Simulation summary

| Formula | Space group | Case | experimental value | Method | Remark | Result |
|---|---|---|---|---|---|---|
| Sn2CO2 | - | sheet, +3% biaxial strain in its plane | - | HSE06@PBE | - | calculated lowest direct bandgap 2.071 eV |
| Co3PdB2 | Fmm2 | +3% strain along [001], no Poisson relaxation | - | PBEsol | - | net spin moment 0.5 Bohr magnetons per atom |
| CeAgCuGe2 | I-4m2 | biaxial ε∥ = -0.5%, (001) plane | - | PBEsol | doubtful | average DOS within approximately ±0.2 eV of the Fermi level 1.368 states/eV per atom; degree of spin polarisation around EF 76.85 % |
| LaAlGe | I41md | - | volume = 23.23 Å³/atom (diffraction) | PBEsol | - | volume 23 Å3/atom |
| Mg2STe | P4/mmm | - | - | PBE | - | calculated electronic band gap 1.0 eV |
| Cd2SeTe | P3m1 | - | - | SevenNet-l3i5 (machine-learned potential) | without LO-TO splitting | highest optical phonon frequency at Γ 164 cm-1 |
| Zn2STe | P3m1 | - | - | r²SCAN | - | volume 24 Å3/atom |
| B1 lead selenide | - | under an applied pressure of 2 GPa | PbSe (Fm-3m) at ambient pressure: volume = 28.71 Å³/atom (diffraction) | GFN1-xTB (tight binding) | - | volume 25 Å3/atom |
| Ni3Sn3Sb | Cm | - | - | SevenNet-0 (machine-learned potential) | - | formation energy -0.3 eV/atom |
| Sn3S2Se | Immm | fixed Pb3S2Se cell | - | PBEsol | - | lowest q = 0 optical phonon frequency ν_opt (minus sign if imaginary) -86.88 cm-1 |
| Pb4S3Se | R-3m | - | - | LDA | - | volume 25 Å3/atom |
| NaVO2 | R-3m | on the lattice of NaCrO2 | unstrained NaVO2 (C2/m): ordered moment = 0.98 μB (powder, for V) | PBEsol | - | average DOS within approximately ±0.2 eV of the Fermi level 0.858 states/eV per atom; ⟨vF⟩ 0.651 10⁵ m/s; degree of spin polarisation around EF 98.27 %; highest spin magnetic moment among all atomic sites 1.802 μB |
| HfZrTi4N6 | C2/m | under uniaxial strain of +0.8% in the [001] direction | - | PBEsol | - | calculated electronic band gap 0.0 eV |
| NbRu3O8 | Cmmm | - | - | PBE | - | maximum first-shell bond length around ruthenium 2.031 Å |
| wurtzite cadmium sulfide | P6_3mc | - | formation enthalpy = -161.9 kJ/mol (hexagonal) | PBE+D3(BJ) | - | formation energy -0.7 eV/atom |
| PdSiAs | F-43m | - | - | MACE-MPA-0 (machine-learned potential) | - | formation energy -0.1 eV/atom |
| Cd2ZnN2 | I4/mmm | - | - | MACE-MPA-0 (machine-learned potential) | - | lowest q = 0 optical phonon frequency ν_opt (minus sign if imaginary) 48.34 cm-1 |
| LiTiCo6C2 | P4/mmm | - | - | PBE | - | average DOS within approximately ±0.2 eV of the Fermi level 0.613 states/eV per atom; degree of spin polarisation around EF -49.95 %; highest spin magnetic moment among all atomic sites 0.607 μB |
| Ge2SiN4 | P2_1/m | biaxial ε∥ = -1.5%, (001) plane | - | PBE | - | mean in-plane normal stress in the tension-positive convention -5.813 GPa |
| Co3Ag2Cu | P3m1 | - | - | EAM (force field) | - | volume 13 Å3/atom |
| rock-salt RbF | Fm-3m | -2% biaxial strain in the (110) plane | - | PBE+D4 | doubtful | hole effective mass (harmonic mean over directions) 2.904 mₑ |
| willemite-II silicon nitride | - | - | Si3N4 (P63/m): volume = 10.39 Å³/atom (200 K, diffraction) | PBE | - | volume 10 Å3/atom |
| Co3Pd | Imm2 | - | - | PBEsol | - | lattice parameter a 2.565 Å; b-axis length 8.197 Å; unit-cell edge length c 4.400 Å; mass density 10.17 g/cm³; nearest-neighbor distance averaged over all atoms 2.482 Å; shortest bond length from Pd to its first coordination sphere 2.511 Å |
| Pd2Au3Cd2Si3 | P2/m | - | - | PBEsol | doubtful | average DOS within approximately ±0.2 eV of the Fermi level 0.351 states/eV per atom |
| 3C-silicon carbide | - | - | shear modulus = 186 GPa (β), Young's modulus = 490 GPa (β, whisker), Poisson's ratio = 0.16 (β, cubic, polycrystal, chemical vapor deposited), Vickers hardness = 2500 kgf/mm² (β, pressureless-sintered dense commercial ceramic) | PBEsol | - | G_Hill 187.1 GPa; Young's modulus (Voigt–Reuss–Hill average) 437.8 GPa; relative energy vs. the P63mc polymorph 1.13 meV/atom; ν_VRH 0.170; empirically estimated Vickers hardness 28.25 GPa |
| NiCu3 | Pmmm | biaxial ε∥ = -2.4%, (001) plane | - | PBE | - | maximum first-shell bond length around copper 2.667 Å; lattice strain perpendicular to the (001) planes 2.523 % |
| PdNiSi2 | Pmm2 | -0.75% uniaxial strain along [001] | - | PBEsol | - | lattice parameter a 3.172 Å; b-axis length 3.305 Å; unit-cell edge length c 14.50 Å; mass density 7.250 g/cm³; nearest-neighbor distance averaged over all atoms 2.331 Å; shortest bond length from Pd to its first coordination sphere 2.388 Å |
| CuBiO2 | P4mm | - | - | PBE+D3 | - | D(EF) 0.184 states/eV per atom; ⟨vF⟩ 5.312 10⁵ m/s |
| Ta2O5 | Pmmn | at 6 GPa | - | PBE | doubtful | shortest bond length from Ta to its first coordination sphere 1.899 Å |
| PtCo2Ni | P3m1 | - | - | MACE-MPA-0 (machine-learned potential) | - | volume 13 Å3/atom |
| cobalt pernitride (CoN2) | P-3m1 | fixed CoO2 cell | - | rev-vdW-DF2 | - | average DOS within approximately ±0.2 eV of the Fermi level 1.120 states/eV per atom; ⟨vF⟩ 2.805 10⁵ m/s |
| WMoSTe2Se | Pmn21 | +3.6% biaxial strain in the (010) plane | - | PBE+D3(BJ) | doubtful: the gap is so narrow that the bands may be inverted | electron effective mass m* 0.63 mₑ |